{"compound": "PaSnI6", "space_group": "C2/m", "method": "r²SCAN+rVV10", "electric field gradient (EFG) Vzz at tin nuclei [×10²¹ V/m²]": 6.28, "EFG asymmetry parameter η at the Sn site": 0.09}
{"compound": "Sr6Pt2N", "space_group": "P21/c", "method": "r2SCAN meta-GGA", "electric field gradient (EFG) Vzz at nitrogen nuclei [×10²¹ V/m²]": 1.22, "EFG asymmetry parameter η at the N site": 0.33, "absolute value of eQV_zz/h at the nitrogen nucleus [MHz]": 0.604, "highest ν_NQR(N) [MHz]": 0.503}
{"compound": "Ni14RhGe", "space_group": "Amm2", "method": "r2SCAN meta-GGA", "electric field gradient (EFG) Vzz at rhodium nuclei [×10²¹ V/m²]": -1.99, "EFG asymmetry parameter η at the Rh site": 0.51, "electric field gradient (EFG) Vzz at germanium nuclei [×10²¹ V/m²]": -4.74, "EFG asymmetry parameter η at the Ge site": 0.10, "absolute value of eQV_zz/h at the germanium nucleus [MHz]": 22.5, "highest ν_NQR(Ge) [MHz]": 3.74}
{"compound": "NiInZrS3", "space_group": "P21/m", "method": "r2SCAN meta-GGA", "electric field gradient (EFG) Vzz at nickel nuclei [×10²¹ V/m²]": 3.58, "EFG asymmetry parameter η at the Ni site": 0.83, "absolute value of eQV_zz/h at the nickel nucleus [MHz]": 14.0, "highest ν_NQR(Ni) [MHz]": 7.77, "electric field gradient (EFG) Vzz at indium nuclei [×10²¹ V/m²]": 2.16, "EFG asymmetry parameter η at the In site": 0.89}
{"compound": "Tm6UO12", "space_group": "R-3", "method": "r2SCAN meta-GGA", "electric field gradient (EFG) Vzz at uranium nuclei [×10²¹ V/m²]": 60.2, "EFG asymmetry parameter η at the U site": 0.00}
{"compound": "Au4Si", "space_group": "Im-3m", "method": "r2SCAN meta-GGA", "electric field gradient (EFG) Vzz at silicon nuclei [×10²¹ V/m²]": 0.00}
{"compound": "Ba2Zn4InSi3", "space_group": "P-4m2", "method": "r2SCAN meta-GGA", "electric field gradient (EFG) Vzz at barium nuclei [×10²¹ V/m²]": 5.01, "EFG asymmetry parameter η at the Ba site": 0.50, "absolute value of eQV_zz/h at the barium nucleus [MHz]": 28.6, "highest ν_NQR(Ba) [MHz]": 14.9, "electric field gradient (EFG) Vzz at indium nuclei [×10²¹ V/m²]": -18.4, "EFG asymmetry parameter η at the In site": 0.00}
{"compound": "YCrIn5", "space_group": "P4/mmm", "method": "r2SCAN meta-GGA", "electric field gradient (EFG) Vzz at yttrium nuclei [×10²¹ V/m²]": -2.56, "EFG asymmetry parameter η at the Y site": 0.00, "electric field gradient (EFG) Vzz at chromium nuclei [×10²¹ V/m²]": -0.63, "EFG asymmetry parameter η at the Cr site": 0.00, "absolute value of eQV_zz/h at the chromium nucleus [MHz]": 2.27, "highest ν_NQR(Cr) [MHz]": 1.14}
{"compound": "C12H9ClN2O4", "space_group": "P-1", "method": "r²SCAN+rVV10", "electric field gradient (EFG) Vzz at chlorine nuclei [×10²¹ V/m²]": 0.55, "EFG asymmetry parameter η at the Cl site": 0.49, "absolute value of eQV_zz/h at the chlorine nucleus [MHz]": 1.10, "highest ν_NQR(Cl) [MHz]": 0.570}
{"compound": "Ca6MgIn", "space_group": "I4/mmm", "method": "r2SCAN meta-GGA", "electric field gradient (EFG) Vzz at magnesium nuclei [×10²¹ V/m²]": -0.52, "EFG asymmetry parameter η at the Mg site": 0.00, "absolute value of eQV_zz/h at the magnesium nucleus [MHz]": 2.53, "highest ν_NQR(Mg) [MHz]": 0.758, "electric field gradient (EFG) Vzz at indium nuclei [×10²¹ V/m²]": 2.62, "EFG asymmetry parameter η at the In site": 0.00}
{"compound": "Nb3Rh4Cu", "space_group": "Pmma", "method": "r2SCAN meta-GGA", "electric field gradient (EFG) Vzz at copper nuclei [×10²¹ V/m²]": -1.67, "EFG asymmetry parameter η at the Cu site": 0.46, "absolute value of eQV_zz/h at the copper nucleus [MHz]": 8.87, "highest ν_NQR(Cu) [MHz]": 4.59}
{"compound": "T1-phase sodium niobate", "method": "r2SCAN meta-GGA", "electric field gradient (EFG) Vzz at niobium nuclei [×10²¹ V/m²]": 0.27, "EFG asymmetry parameter η at the Nb site": 0.78, "absolute value of eQV_zz/h at the niobium nucleus [MHz]": 2.13, "highest ν_NQR(Nb) [MHz]": 0.336, "measured": "NaNbO3 (Pmc21): field gradient asymmetry = 0.7 (for Nb, give or take 0.1, by nuclear magnetic resonance), quadrupole coupling = 20.3 MHz (for Nb, for ⁹³Nb, by nuclear magnetic resonance)"}